With MS-B86bl, we obtain for Y3LuB4 (Cm) (-0.8% biaxial strain in the (001) plane) a DOS within ~0.2 eV of E<sub>F</sub> of 0.621 states/eV per atom, an E(ε) − E(0) of 1.569 meV atom⁻¹ and an average of the two in-plane principal stresses (tension taken as positive) of -1.617 GPa. With GFN1-xTB (tight binding), we obtain for Zr<sub>2</sub>Se (P6<sub>3</sub>/mmc) ((11-20)-plane biaxial strain: +0.5%) (remark: doubtful: it relaxed to a cell whose proportions differ from the given one's by over 8%) a DOS within ~0.2 eV of E<sub>F</sub> of 4.099 states/eV per atom, an E(ε) − E(0) of 0.995 meV atom⁻¹ and an average of the two in-plane principal stresses (tension taken as positive) of 0.408 GPa. With DFT-r2SCAN, we obtain for ZnZr<sub>3</sub>N (Pmmm) a DOS within ~0.2 eV of E<sub>F</sub> of 0.552 states/eV per atom, a directionally averaged bare plasma frequency of 3.442 eV and a direction-averaged ρλ of 17.02 10⁻¹⁶ Ω m². Calculations on InAl2 (R-3m) with DFT (LDA) yield a DOS within ~0.2 eV of E<sub>F</sub> of 0.381 states/eV per atom. With AM05, we obtain for Mn<sub>2</sub>InGe (P4/mmm) a DOS within ~0.2 eV of E<sub>F</sub> of 0.592 states/eV per atom, a Fermi velocity averaged over the Fermi surface of 3.083 10⁵ m/s, a spin polarization near E<sub>F</sub> of -15.77 % and a largest local magnetic moment (spin contribution) of 1.887 Bohr magnetons. Calculations on SrPt5 (P6/mmm) with LAK yield a DOS within ~0.2 eV of E<sub>F</sub> of 0.559 states/eV per atom. Calculations on Sc<sub>2</sub>MnAuC (P4/mmm) with optPBE-vdW (remark: not the ground state) yield a DOS within ~0.2 eV of E<sub>F</sub> of 0.845 states/eV per atom, a spin polarization near E<sub>F</sub> of -51.60 % and a largest local magnetic moment (spin contribution) of 2.029 Bohr magnetons. With DFT-r2SCAN, we obtain for V2Mn (I4/mmm) a DOS within ~0.2 eV of E<sub>F</sub> of 0.464 states/eV per atom and a Fermi velocity averaged over the Fermi surface of 5.122 10⁵ m/s. Calculations on hexagonal Pd<sub>2</sub>Ge (P-62m) ((0001)-plane biaxial strain: +1%) with DFT-PBEsol yield a DOS within ~0.2 eV of E<sub>F</sub> of 0.240 states/eV per atom, an E(ε) − E(0) of 1.134 meV atom⁻¹ and an average of the two in-plane principal stresses (tension taken as positive) of 0.966 GPa. With revTPSS, we obtain for Mo (Im-3m) (-0.5% uniaxial strain along [110]) a DOS within ~0.2 eV of E<sub>F</sub> of 0.608 states/eV per atom, a Fermi velocity averaged over the Fermi surface of 8.005 10⁵ m/s, a directionally averaged bare plasma frequency of 8.606 eV and a direction-averaged ρλ of 6.116 10⁻¹⁶ Ω m². Measurements on Mo (Im-3m) find a product of resistivity and mean free path of 7.7 10⁻¹⁶ Ω m² (film, 295 K, by Fuchs' model, Fuchs-Sondheimer fit of resistivity against thickness). Measurements on unstrained Mo (Im-3m) find a plasma energy of 5.78 eV (from infrared Drude fit, optical). With DFT (LDA), we obtain for PtNiSi (P4<sub>2</sub>/mmc) a DOS within ~0.2 eV of E<sub>F</sub> of 0.339 states/eV per atom. Calculations on HfWSe<sub>2</sub>Te<sub>2</sub> (P3m1) (with the lattice vectors of VWSe<sub>2</sub>Te<sub>2</sub>) with SCAN yield a DOS within ~0.2 eV of E<sub>F</sub> of 0.352 states/eV per atom. Calculations on WAg<sub>2</sub>Cu (I4/mmm) with HSEsol yield a DOS within ~0.2 eV of E<sub>F</sub> of 0.519 states/eV per atom and a Fermi velocity averaged over the Fermi surface of 4.271 10⁵ m/s. With DFT-r2SCAN, we obtain for Sr<sub>3</sub>PdAs<sub>4</sub> (Immm) a DOS within ~0.2 eV of E<sub>F</sub> of 0.235 states/eV per atom. Calculations on ZrC (zirconium carbide) (P6/mmm) (with the lattice vectors of ZrO) with revTPSS yield a DOS within ~0.2 eV of E<sub>F</sub> of 0.650 states/eV per atom. Calculations on RuPtAl2 (P4/mmm) with DFT-HSE06 yield a DOS within ~0.2 eV of E<sub>F</sub> of 0.120 states/eV per atom, a modulus of rigidity (Hill average) of 131.9 GPa, a Hill-averaged Young's modulus of 330.9 GPa, an elastic stiffness constant C<sub>11</sub> of 401.2 GPa, an elastic stiffness constant C<sub>12</sub> of 142.7 GPa and an elastic stiffness constant C<sub>13</sub> of 141.3 GPa.